{"formula": "InSbTe3", "sg": "R-3m", "case": "elements: metals", "xc": "r²SCAN+rVV10", "minimum site-exchange energy of two unlike atoms [eV]": -0.16}
{"formula": "Ta2Pd3Se8", "sg": "Pbam", "xc": "r²SCAN+rVV10", "average volume per atom [A^3/atom]": 22.4}
{"formula": "KLaTiO4", "sg": "P4/nmm", "xc": "DFT-HSE06", "computed minimum direct energy gap [eV]": 4.25, "computed band-gap energy (incl. SOC) [eV]": 4.12, "expt.": "band gap = 4.09 eV (powder)"}
{"formula": "HfGe7F32", "sg": "I-43m", "case": "no spin", "xc": "optB86b-vdW", "density ρ [g/cm3]": 3.46}
{"formula": "Zn3Al2Se6", "sg": "R3", "xc": "DFT-HSE06", "computed energy gap [eV]": 2.91}
{"formula": "Li2O", "sg": "Fm-3m", "xc": "DFT-HSE06", "computed minimum direct energy gap [eV]": 7.16}
{"formula": "MgBe2Te3", "sg": "Cc", "xc": "r²SCAN+rVV10, with faces that a learned potential relaxed and DFT didn't", "nanoparticle formation energy ΔE_f at a size of 5 nm, using slab models relaxed only with a machine-learned interatomic potential [eV/atom]": -0.496}
{"formula": "CaAl2O4", "sg": "P21", "xc": "DFT-r2SCAN", "high-frequency relative permittivity": 2.77, "lowest zone-center optical phonon frequency [1/cm]": 90, "wavenumber of the highest vibrational mode at the Brillouin zone center with TO–LO splitting [1/cm]": 941}
{"formula": "LuBiO4", "sg": "P2/c", "case": "(111) surface", "xc": "DFT-r2SCAN", "surface energy σ [J/m²]": 1.05}
{"formula": "ScSbTe3", "sg": "R3m", "xc": "HSE06+D3", "magnetization M [μ_B/atom]": 0.00}
{"formula": "orthorhombic perovskite MgTiO3", "sg": "Pnma", "xc": "DFT-r2SCAN", "density ρ [g/cm3]": 4.06, "formation energy with respect to competing phases [meV atom⁻¹]": 81, "energy of cohesion [eV/atom]": 6.14, "expt.": "MgTiO3 (geikielite, R-3): density = 3.895 g/cm³"}
{"formula": "Zr3C2N", "sg": "P-3m1", "case": "neutral vacancy on the nitrogen sublattice", "xc": "DFT-r2SCAN", "change in total supercell magnetisation on introducing a vacancy [μB]": 0.00}
{"formula": "CuIn3P2Te2", "sg": "P-4m2", "xc": "DFT-HSE06", "E_form [eV/atom]": -0.37}
{"formula": "AsSe2", "sg": "C2", "xc": "DD-RSH-CAM with spin-orbit coupling", "computed lowest direct band-to-band transition energy minus band gap in DD-RSH-CAM [eV]": 0.12}
{"formula": "(001)-oriented LiIn(CN2)2 surface", "sg": "Pbcn", "xc": "DFT-r2SCAN", "surface energy σ [J/m²]": 0.53}
{"formula": "HfNiGe", "sg": "Pnma", "xc": "the RPA on two polymorphs (on r²SCAN's orbitals)", "RPA energy relative to the other polymorph [meV atom⁻¹]": 20}